1. Cu3NbSe2S2 in Cmm2: PBEsol direction-averaged hole mass m_h (harmonic mean) 0.646 m₀
2. RbYSn2O6 in I-42m: PBEsol direction-averaged hole mass m_h (harmonic mean) 1.199 m₀
3. SrSc2Si2 in P4mm: WC direction-averaged hole mass m_h (harmonic mean) 0.788 m₀
4. lithium calcium germanate (Li2CaGeO4) in I-42m, -0.5% biaxial strain parallel to (001): r²SCAN+rVV10 direction-averaged hole mass m_h (harmonic mean) 2.232 m₀, elastic strain energy 0.335 meV per atom, mean in-plane stress σ_∥ (positive = tensile) -1.018 GPa
5. cuprite cuprous oxide, +1.2% biaxial strain parallel to (001): PBEsol direction-averaged hole mass m_h (harmonic mean) 0.400 m₀, elastic strain energy 0.334 meV per atom, mean in-plane stress σ_∥ (positive = tensile) 0.489 GPa [expt.: unstrained Cu2O (cuprite, Pn-3m): hole mass = 0.7 m_e (single crystal, 1.2 K, magneto-absorption up to 32 T with exciton level fit)]
6. ordered Mg0.5Zn0.5O in P3m1: PBEsol direction-averaged hole mass m_h (harmonic mean) 0.802 m₀
7. YInN2 in R-3m: LDA direction-averaged hole mass m_h (harmonic mean) 0.602 m₀, Voigt–Reuss–Hill shear modulus 91.18 GPa, modulus of elasticity (Hill average) 235.0 GPa, C11 349.9 GPa, C12 119.3 GPa
8. YLuO3 in R-3c: r2SCAN direction-averaged hole mass m_h (harmonic mean) 0.803 m₀
9. YSc3In3N7 in I4mm, +1.8% shear strain between [110] and [001]: PBE (remark: doubtful: the gap is so narrow that the bands may be inverted) direction-averaged hole mass m_h (harmonic mean) 0.367 m₀
10. rhombohedral aluminum carbide, +4.5% biaxial strain parallel to (0001): PBE direction-averaged hole mass m_h (harmonic mean) 0.642 m₀, elastic strain energy 54.40 meV per atom, mean in-plane stress σ_∥ (positive = tensile) 15.15 GPa
11. sodium germanate (Na2GeO3) in Cmc21, +1.5% biaxial strain parallel to (001): PBEsol direction-averaged hole mass m_h (harmonic mean) 3.279 m₀, elastic strain energy 2.192 meV per atom, mean in-plane stress σ_∥ (positive = tensile) 1.694 GPa
12. ZB indium phosphide, +1.2% biaxial strain parallel to (001): r2SCAN direction-averaged hole mass m_h (harmonic mean) 0.159 m₀ [expt.: unstrained InP (F-43m): hole mass = 0.4 m_e (averaged)]